* Ag₄S₆SeTeTl₄ (P1), under uniaxial strain of +3.6% in the [001] direction: PBEsol longest Se bond length in the first coordination shell 2.686 Å, mean strain normal to the load axis -1.361 %
* CrMoPt₆ (P4/mmm): PBEsol electronic density of states near the Fermi level (within about 0.2 eV) 0.909 states/eV per atom, near-E_F spin polarization 45.77 %, maximum local spin moment 3.115 μ_B, magnetocrystalline anisotropy constant K (K > 0 for an easy axis) 0.865 MJ/m³, local orbital moment on the most magnetic species 0.094 μ_B
* GeO₅Sr₃ (P-43m): r2SCAN E_form -2.76 eV atom⁻¹
* Ca4Au4AsPBi2 (P3m1): SevenNet-0 (machine-learned potential) lowest Γ-point phonon frequency excluding acoustic modes (imaginary reported as negative) 26.23 cm-1
* PtSn4 (Ccce): PBEsol cell volume per atom 23.4 Å3/atom; vs experiment: volume = 23.39 Å³/atom (diffraction)
* Co₃CuSn₄ (P3m1): HSE06 (remark: doubtful: it includes the strain energy of another functional's geometry) E_form 0.26 eV atom⁻¹
* Ge₄HfV₆Zr (Amm2), under biaxial strain of -1.2% in the (001) plane: HSE06 theoretical band gap 0.00 eV
* GeSc₂Te₄ (I-4m2): PBEsol cell volume per atom 27.9 Å3/atom
* Fe₅Mn₄Zr (P4/mmm), pressure: 6 GPa: r2SCAN transverse sound velocity v_t of the polycrystalline aggregate 2.997 km s⁻¹, elastic-constant Debye temperature T_D 414.9 K
* Br₆K₂Si (I4/m): PET-OMat-S+D3(BJ) (machine-learned potential) C44 6.21 GPa, ν_VRH 0.333, longitudinal sound speed in the polycrystalline material 2.544 km s⁻¹, transverse sound velocity v_t of the polycrystalline aggregate 1.273 km s⁻¹, elastic-constant Debye temperature T_D 137.4 K
* IrCu3 (C2/m): SevenNet-0 (machine-learned potential) VRH shear modulus G 52.81 GPa, Hill Young's modulus E_H 143.9 GPa, ν_VRH 0.363, longitudinal sound speed in the polycrystalline material 4.410 km s⁻¹, transverse sound velocity v_t of the polycrystalline aggregate 2.048 km s⁻¹, elastic-constant Debye temperature T_D 294.9 K
* kyanite (Al₂O₅Si) (P-1), under biaxial strain of -2.4% in the (100) plane: r2SCAN cell volume per atom 8.8 Å3/atom; vs experiment: unstrained Al2O5Si (P-1): volume = 9.17 Å³/atom (298 K, diffraction)
* UAgAl (P63/mmc): LDA net magnetic moment μ 0.82 Bohr magnetons per atom
* As₄Ca₃Zn₂ (C2/m): HSE06 cell volume per atom 22.5 Å3/atom
* C₄MoSi₃ (Fmm2), atomic ordering with Aem2 symmetry: vdW-DF2 net magnetic moment μ 0.24 Bohr magnetons per atom
* CN₄OZr₆ (C2): r2SCAN electronic density of states near the Fermi level (within about 0.4 eV) 0.292 states/eV per atom